First-principles data

r2SCAN predicts that Ir₆LiAl₅ in Cmmm (+1% uniaxial strain parallel to [001]) has a V/N of 13.2 Å³/atom.
r2SCAN+D3(BJ) gives TeSe in P1 (+0.5% uniaxial strain parallel to [100]) a V/N of 30.2 Å³/atom.
HSE06 gives Cu₅Zn₄In in P4/mmm (+1.6% uniaxial strain parallel to [110]) a V/N of 13.9 Å³/atom.
WC predicts that CuHg₂AlSe₄ in Cm (+1% uniaxial strain parallel to [001]) has a V/N of 24.4 Å³/atom.
HISS predicts that CrMg₃ in I4/mmm has a V/N of 21.5 Å³/atom.
r2SCAN predicts that SnSi₅ in P3̄m1 has a V/N of 22.0 Å³/atom.
MACE-MPA-0 (machine-learned potential) gives Co₄PdPt₃ in P6̄m2 a V/N of 13.6 Å³/atom.
MACE-MPA-0 (machine-learned potential) predicts that CdZn₂Se₃ in P3m1 has a V/N of 25.8 Å³/atom.
PBEsol predicts that Y₂Zn₁₇ in R3̄m has a V/N of 15.1 Å³/atom. As measured, Y2Zn17 (R-3m) has a volume of 16.07 Å³/atom (diffraction).
HSE06 predicts that Rb₂HfClBr₅ in I4mm (remark: doubtful: two programs disagree under PBEsol) has a V/N of 35.1 Å³/atom.
SevenNet-l3i5 (machine-learned potential) predicts that Ti₈SiC₃ in R3̄m has a V/N of 15.4 Å³/atom.
PBEsol predicts that NiZrO₃ in R3̄ has a V/N of 11.1 Å³/atom.